Calculated properties

compound  symmetry  theory  remark  ΔE_f [eV per atom]  expt.
LiBa2AgAs2  P-6m2, no. 187  GGA-PBEsol  -  -0.9  -
VPtPdCu  F-43m  GGA-PBEsol  -  -0.2  -
LuPt2Al2  P4/nmm, no. 129  MS-B86bl  -  -1.1  -
MgHfNbAg  P4mm, no. 99  vdW-DF-C09  doubtful: it includes the strain energy of another functional's geometry  0.0  -
Fe2Ni7  P-62m, no. 189  r2SCAN-L  doubtful: it includes the strain energy of another functional's geometry  0.0  -
Ge2SnC2  Ima2, no. 46  r2SCAN meta-GGA  -  0.7  -
Ti4CoRh  P4/mmm, no. 123  GGA-PBEsol  -  -0.5  -
C24H10F24N10Co2  P-1, no. 2  vdW-DF-cx  doubtful: it includes the strain energy of another functional's geometry  -0.8  -
niobium disilicide  P6/mmm, no. 191  r2SCAN meta-GGA  -  0.0  NbSi2 (P6222): formation enthalpy -138 kJ/mol (298 K)
BaSc2S4O12  P-1, no. 2  HSE06 hybrid DFT  -  -2.3  -
cesium uranate  I4/mmm, no. 139  r2SCAN+D4  -  -2.9  formation enthalpy -1930 kJ/mol (298.15 K, solution calorimetry)
Zr2Ru3IrSi2Ge  Amm2  r2SCAN meta-GGA  -  -0.8  -
Ca2ZrO4  I4/mmm, no. 139  RPA@r2SCAN  -  -3.3  -
Au3InSnBi  R3, no. 146  OFR2  doubtful: it includes the strain energy of another functional's geometry  -0.1  -
Ag4Si3  I4mm, no. 107  GGA-PBEsol  -  0.2  -
YCoAlGa  Cmc21, no. 36  DFT-LDA  doubtful: it includes the strain energy of another functional's geometry  -0.6  -
ZrHfCu  I4mm  optB86b-vdW  doubtful: it includes the strain energy of another functional's geometry  -0.2  -
Y6In2CN  P4/mmm, no. 123  r2SCAN meta-GGA  -  -1.0  -
CaIrAlO6  P-31c, no. 163  GGA-PBEsol  -  -1.8  -
HfReSe3Te  P3m1, no. 156  DFT-LDA  -  -0.6  -
W2Mo8AlNi  P-1, no. 2  HSE06 hybrid DFT  -  0.1  -
copper carbodiimide  P63/mmc, no. 194  GGA-PBEsol  -  0.4  -
K2GeBr3Cl2I  Cm, no. 8  HSE06 hybrid DFT  doubtful: it includes the strain energy of another functional's geometry  -1.2  -
Co6Cu3AlIn2  C2/m, no. 12  GGA-PBEsol  -  0.1  -
MgCuSn2Sb4  I-4, no. 82  r2SCAN meta-GGA  -  -0.1  -
TlAu2PO4  I-42m  r2SCAN meta-GGA  -  -1.1  -
Rh6FeIr  P-3m1, no. 164  GGA-PBEsol  -  0.0  -
MgInF5  Immm, no. 71  r2SCAN meta-GGA  -  -3.2  -
Cd2Sn3O8  C2/m, no. 12  SCAN+rVV10  doubtful: it includes the strain energy of another functional's geometry  -1.7  -
InGa3Al4N8  R3m  DFT-LDA  doubtful: it includes the strain energy of another functional's geometry  -1.3  -
Ag2AlGaSTe3  P1, no. 1  r2SCAN meta-GGA  -  -0.5  -
W2GeSn3  Cm, no. 8  r2SCAN meta-GGA  -  0.4  -